First-principles data

Crystal & Space group & System & experiment & Method & Remark & Result \\
\hline
NiPdSi2 & P2_1/m & - & - & DFT-LDA & - & enthalpy of formation -0.58 eV/atom \\
gamma′-Fe4C & - & +3% isotropic strain within the (001) plane & - & r²SCAN & - & magnetic moment 2.13 μB/atom \\
AgCuCo2Nb2 & Pmma & [100], [010] shear strain component = +4.5% & - & GGA-PBEsol & - & magnetic moment 0.17 μB/atom \\
YAl3O6 & R3 & -3.6% uniaxial strain along [0001], other dimensions held & - & MACE-MPA-0 (machine-learned potential) & - & lowest ω_opt(Γ) (< 0 if imaginary) 153.6 cm^-1 \\
TaSbO5 & Pmc21 & - & - & GGA-PBE & - & effective mass of electrons 0.97 m_0 \\
wurtzite zinc selenide & P6_3mc & +1% isotropic strain within the (0001) plane & - & Stillinger-Weber (force field) & - & energy difference ΔE with respect to the unstrained lattice 1.594 meV/atom; average in-plane stress (tensile positive) 1.140 GPa \\
PbEuSeTe & R3m & - & - & SevenNet-0 (machine-learned potential) & - & C44 27.30 GPa \\
Pd2ThGe2 & I4/mmm & - & - & GGA-PBEsol & - & enthalpy of formation -0.86 eV/atom \\
bismuth(III) sulfide & - & nanosheet, in-plane strain: -2%, biaxial & - & DFT-LDA & - & valence band maximum below the vacuum level 6.38 eV \\
SbTe & P6_3/mmc & input structure: wurtzite (B4) & - & PET-OMAD-S (machine-learned potential) & - & relative energy vs. the P-3m1 polymorph 298.9 meV/atom \\
CePtSi2 & Cmcm & +1% biaxial strain in the (100) plane & unstrained CePtSi2 (Cmcm): volume = 18.99 Å³/atom (diffraction) & GGA-PBE & - & volume 19.2 Å^3/atom \\
rhombohedral antimony & R-3m & - & volume = 30.21 Å³/atom (299 K, diffraction) & optB88-vdW & - & volume 33.0 Å^3/atom \\
AlGa4As5 & Cm & -1% strain applied along the [010] axis & - & GFN1-xTB (tight binding) & - & energy difference ΔE with respect to the unstrained lattice 0.566 meV/atom; uniaxial normal stress (compression negative) -0.785 GPa \\
AlB2N2P & Cm & -1.5% uniaxial strain along [001], other dimensions held & - & PBE+D3(BJ) & - & static relative permittivity 9.9 \\
NiNbSi & P4_222 & - & - & DFT-LDA & - & density of states within about 0.4 eV of the Fermi energy 0.855 states/eV per atom \\
AlInN2 & P3m1 & - & - & PET-OMat-S (machine-learned potential) & - & shear modulus (VRH average) 73.54 GPa; Hill-averaged Young's modulus 189.2 GPa; C11 247.7 GPa; C12 95.17 GPa; C13 88.13 GPa; C33 293.7 GPa \\
Sn2Si4C5Ge & P3m1 & +2% isotropic strain within the (0001) plane & - & r²SCAN & - & calculated band gap 0.00 eV \\
silicon carbide & Amm2 & biaxially strained by +3% in the (001) plane, cell otherwise fixed & - & Tersoff (force field) & - & lowest ω_opt(Γ) (< 0 if imaginary) 274.0 cm^-1 \\
fluorite PrO2 & Fm-3m & under 12 GPa pressure & PrO2 (Fm-3m) at ambient pressure: ordered moment = 0.6 μB (for Pr, low temperature, approximate value) & PBEsol+U & - & density of states within about 0.2 eV of the Fermi energy 1.126 states/eV per atom; average vF 1.326 10⁵ m/s; spin polarisation in the vicinity of the Fermi level 100 %; highest spin magnetic moment among all atomic sites 1.421 μ_B \\
beta-Si3N4 & P63/m & started as P63/m & Si3N4 (cubic spinel, Fd-3m): band gap = 4.8 eV (powder, soft X-ray absorption and emission spectroscopy) & PBE+D3(BJ) & - & calculated lowest direct band-gap energy E_dir 4.517 eV \\
tin monoselenide & - & nanosheet, in-plane strain: -2%, biaxial & - & HSE03 & doubtful: the k-points may have missed a band edge, or a crossing of bands & calculated lowest direct band-gap energy E_dir 0.991 eV \\
iron digermanide & P4/mmm & - & - & GGA-PBE & - & lowest ω_opt(Γ) (< 0 if imaginary) 106.6 cm^-1 \\
tantala & I4/mmm & - & - & GGA-PBEsol & - & relative energy vs. the C2/c polymorph 157.6 meV/atom \\
ZnSnN2 & R3m & - & - & DFT-LDA & - & enthalpy of formation -0.25 eV/atom \\
LaZrC4 & C2/m & - & - & GGA-PBE & - & enthalpy of formation -0.14 eV/atom \\
Zn2CdSe3 & P3m1 & - & - & PBE+D3 & - & effective mass of electrons 0.08 m_0 \\
InScO3 & P6_3/mmc & - & - & MACE-MPA-0 (machine-learned potential) & without LO-TO splitting & highest Γ-point phonon frequency 567 cm^-1 \\
ZrTiO4 & Cmmm & - & ZrTiO4 (alloy, Pbcn): formation enthalpy = -2024 kJ/mol (298 K, oxide-melt solution calorimetry) & GGA-PBE & - & enthalpy of formation -3.19 eV/atom \\
WNbS2Se2 & P3m1 & - & - & optB88-vdW & without LO-TO splitting & highest Γ-point phonon frequency 391 cm^-1 \\
SnSi3 & P-4m2 & +1.5% uniaxial strain along [110] & - & PET-OMat-S (machine-learned potential) & - & energy difference ΔE with respect to the unstrained lattice 1.442 meV/atom; uniaxial normal stress (compression negative) 1.303 GPa \\
CdBeSi2P4 & I-4 & - & - & HSE06@PBE & - & calculated lowest direct band-gap energy E_dir 2.083 eV \\
ZnCd2N2 & I4/mmm & - & - & GGA-PBEsol & - & volume 14.5 Å^3/atom \\